Rb2Mo9S11 (R-3c): calculated and measured properties

### Volume
| source | value | notes |
|---|---|---|
| experiment | 20.64 Å³/atom | 293 K, diffraction |
| r2SCAN meta-GGA | 21.04 Å³/atom | calculated |